With GGA-PBEsol, we obtain for the (001) face of manganese cobalt silicide (Mn3CoSi) [P2_13, #198] (11.9 Å film) (remark: doubtful: the cells may be in different spin or electronic states, so their differences needn't come from the stated change) a work function of 4.3 eV.
With GGA-PBEsol, we obtain for the (100) face of intermetallic BaMg5Au2 [Immm, #71] (10.8 Å film) a surface energy of 0.8 J/m2.
Calculations on intermetallic CaAgGa4 [C2/m, #12] with PET-OMAD-S (machine-learned potential) yield a shear modulus (Hill average) of 12.25 GPa, a Young's modulus (Hill average) of 34.39 GPa, a Poisson's ratio (Hill average) of 0.404, a longitudinal speed of sound in a polycrystal of 3.518 km/s, a transverse speed of sound in a polycrystal of 1.412 km/s and an elastic Debye temperature of 177.7 K.
Calculations on Ge(Sn) (next to 3 Se and 3 Te) in Pb5Se2Sn2Te5 [Cm, #8] (1 in 6) with r²SCAN yield a substitution energy of 0.7 eV.
With r²SCAN, we obtain for the (110) face of intermetallic Hf2MoPd [P4/mmm, #123] (4.7 Å film) a surface energy of 2.1 J/m2.
With BLYP, we obtain for the (101) face of intermetallic PuIn [P4/mmm, #123] (10.5 Å film) a density of states within about 0.2 eV of the Fermi level of 2.568 states/eV per atom, a spin polarisation near the Fermi level of 81.84 % and a largest spin moment on one atom of 5.596 μB.
Calculations on P(N) (4-fold site) in tantalum nitride (Ta4N5) [I4/m, #87] (1 in 20) with optPBE-vdW yield a substitution energy of 3.4 eV.
With r2SCAN+D3(BJ), we obtain for F2SiTi2 [P-3m1, #164] a density of 4.288 g/cm³, a mean distance to the nearest neighbour of 2.197 Å and a mean distance from Si to its 6 nearest neighbours of 2.672 Å.
With TPSS, we obtain for a 2D slab of Ga2In2S3Se (remark: doubtful) an ionization energy of 6.3 eV.
With GGA-PBEsol, we obtain for W(Si) in cubic calcium metasilicate perovskite (1 in 8) (remark: doubtful: differences from other cells or methods may come from unequal k-meshes, smearings or other settings) a largest spin moment on one atom of 0.909 μB.
Calculations on the (11-20) face of sodium lithium strontium phosphide (Na2Li2SrP2) [R-3m, #166] (8.8 Å film) with rev-vdW-DF2 yield an electron affinity of 2.9 eV.
Calculations on a neutral Cs interstitial in CsPdO6I [P312] (27-atom cell) with GGA-PBEsol yield a net spin moment of the cell of 0.988 μB and a largest spin moment on one atom of 0.206 μB.
With DD-r2SCANH, we obtain for a neutral Cs vacancy in Cs2LiCrI6 [P-3m1] (30-atom cell) (remark: doubtful: the k-mesh, or the interpolation on it, may be too coarse) a calculated widest gap near the Fermi level of 1.920 eV.
With HSE, we obtain for Rb(Sr) in Ba2O6SrTe [R-3, #148] (1 in 4) a calculated widest gap near the Fermi level of 4.668 eV, a net spin moment of the cell of 1 μB and a largest spin moment on one atom of 0.079 μB.
Measurements on CoNi3 (alloy, Fm-3m) find an ordered moment of 1.9 μB (for Co, neutron diffuse scattering). With r2SCAN+rVV10, we obtain for intermetallic CoNi3 [I4/mmm, #139] a density of states within about 0.4 eV of the Fermi level of 1.021 states/eV per atom, a spin polarisation near the Fermi level of -74.56 % and a largest spin moment on one atom of 1.984 μB.
Calculations on a neutral Cu vacancy in Ti2Rh3Cu [P-3m1] (36-atom cell, from the pure elements) with r²SCAN yield a defect formation energy of 1.2 eV.
With CHGNet 0.3.0 (machine-learned potential), we obtain for BaMnPtO6 [P312] a bulk modulus of 69 GPa.
With HSE, we obtain for the (10-10) face of intermetallic Ca6PdBi2 [P-62m, #189] (14.5 Å film) (remark: doubtful: it includes the strain energy of another functional's geometry) a surface energy of 0.5 J/m2.
Calculations on Ru(Ir) (site 2 of 3) in magnesium lanthanum iridium silicide (MgLa2Ir4Si3) [C222, #21] (1 in 12) with GGA-PBEsol yield a density of states within about 0.4 eV of the Fermi level of 0.530 states/eV per atom.
With HSE, we obtain for the (001) face of intermetallic WPd4 [I4/m, #87] (9.6 Å film) (remark: doubtful: it includes the strain energy of another functional's geometry) a surface energy of 2.2 J/m2.
With GGA-PBEsol, we obtain for Cs4Bi2O5 [Cm] a volume of 28 Å³/atom.
With GGA-PBEsol, we obtain for Zn(Mn) in lanthanum manganese aluminum sulfide (La3MnAlS7) [P6_3, #173] (1 in 4) (remark: not the ground state) a net spin moment of the cell of 15 μB and a largest spin moment on one atom of 4.172 μB.
Calculations on lithium vanadium selenide (LiVSe2) [R3m, #160] with PET-OMAD-S+D3(BJ) (machine-learned potential) (remark: without LO-TO splitting) yield a top optical phonon of 383 cm-1.
Calculations on V(N)^{0} (site 6 of 6) in hafnium zirconium titanium nitride (HfZr4TiN6) [P3m1, #156] (36-atom cell, from the pure elements) with HSE (remark: doubtful: it includes the strain energy of another functional's geometry) yield a defect formation energy of 3.3 eV.
With HSE, we obtain for the (100) surface of Nb2Ni [I4/mcm] (12.3 Å film) (remark: doubtful: it includes the strain energy of another functional's geometry) a surface energy of 2.6 J/m2.
With LDA, we obtain for W(Cr) (12-fold site) in chromium carbide (Cr23C6) [Fm-3m, #225] (1 in 23) (remark: doubtful: it includes the strain energy of another functional's geometry) a substitution energy of 1.0 eV.
With GAM, we obtain for the (100) face of AsIn5Sb4 [I-4, #82] (10.2 Å film) (remark: doubtful: the cells may differ in a second way, such as a distortion that only some of them made, so their differences needn't come from the stated change) an electron affinity of 3.8 eV.
Calculations on titanium vanadium oxide (TiVO4) [C2/m, #12] with MVS (remark: doubtful) yield a hole mass (harmonic mean over directions) of 2.795 m_e.
With HSEsol, we obtain for intermetallic Ca2AgCu2 [C2/c, #15] a calculated band gap of 0.0 eV.
Calculations on the (11-20) surface of TiPd4Al3 [R-3m] (6.5 Å film) with GGA-PBEsol yield a surface energy of 1.5 J/m2.
With HSE, we obtain for NaO3 (sodium ozonide) [Imm2, #44] a calculated band gap of 0.0 eV.
Calculations on Ni substituting for Fe in FeCo2AlC [P2/m] (1 in 6) with r²SCAN yield a lattice constant a of 3.727 Å, a lattice constant b of 3.755 Å, a lattice constant c of 3.755 Å, a mean distance from the doped site to its 2 nearest neighbours of 1.856 Å and a change in volume per atom of -0.206 %.